{"compound": "CrCS", "space_group": "Pmn21", "system": "-1.5% uniaxial strain along [001], other dimensions held", "method": "r²SCAN", "density of states within about 0.2 eV of the Fermi level [states/eV per atom]": 0.575}
{"compound": "fergusonite lanthanum niobate", "system": "+1% biaxial strain in the (010) plane", "method": "MACE-MPA-0 (machine-learned potential)", "energy relative to the unstrained cell [meV/atom]": 1.929, "mean in-plane stress, positive in tension [GPa]": 2.109}
{"compound": "anatase hafnium oxide", "observed": "HfO2 (P21/c): highest zone-centre phonon = 773 cm⁻¹ (Raman scattering)", "method": "rev-vdW-DF2", "remark": "without LO-TO splitting", "top optical phonon [cm-1]": 649}
{"compound": "HgFeAl₄O₈", "space_group": "F4̄3m, No. 216", "method": "PBEsol", "energy of formation [eV/atom]": -2.36}
{"compound": "HfNbVWO₈", "space_group": "Pmmm, No. 47", "method": "HSE06", "calculated band gap [eV]": 0.00}
{"compound": "HgZnTe₂", "space_group": "P3m1, No. 156", "method": "PBE", "lattice constant a [Å]": 4.528, "lattice constant c [Å]": 22.31, "density [g/cm³]": 6.556, "mean distance to the nearest neighbour [Å]": 2.747}
{"compound": "In₈TeSSe₆", "space_group": "Cm, No. 8", "system": "-0.8% biaxial strain in the (100) plane", "method": "r²SCAN+D3(BJ)", "longest distance from In to its first shell of neighbours [Å]": 2.793}
{"compound": "SrTiN₂", "space_group": "P4/nmm, No. 129", "system": "at 20 GPa", "observed": "SrTiN2 (P4/nmm) at ambient pressure: band gap = 1.63 eV (polycrystal, optical absorption edge)", "method": "HSE06", "calculated smallest direct gap [eV]": 1.663}
{"compound": "YRe₂SiC", "space_group": "Cmcm, No. 63", "system": "-1% biaxial strain in the (001) plane", "method": "SevenNet-0 (machine-learned potential)", "energy relative to the unstrained cell [meV/atom]": 2.092, "mean in-plane stress, positive in tension [GPa]": -2.118}
{"compound": "high quartz (silica)", "system": "+1.5% uniaxial strain along [1-100]", "observed": "unstrained SiO2 (β-quartz, P6222): a = 4.997, c = 5.458 Å (high-temperature phase, listed with 575 C), density = 2.53 g/cm³", "method": "PBEsol", "lattice constant a [Å]": 5.141, "lattice constant c [Å]": 5.522, "density [g/cm³]": 2.388, "mean distance to the nearest neighbour [Å]": 1.618, "shortest distance from Si to its first shell of neighbours [Å]": 1.617, "longest distance from Si to its first shell of neighbours [Å]": 1.620}
{"compound": "Sn₄Se₅S₃", "space_group": "P3m1, No. 156", "method": "vdW-DF-C09", "remark": "doubtful: it includes the strain energy of another functional's geometry", "energy of formation [eV/atom]": -0.47}
{"compound": "Li₂HgPb", "space_group": "P6₃/mmc, No. 194", "system": "on the lattice of Li2MgPb", "method": "WC", "calculated band gap [eV]": 0.00}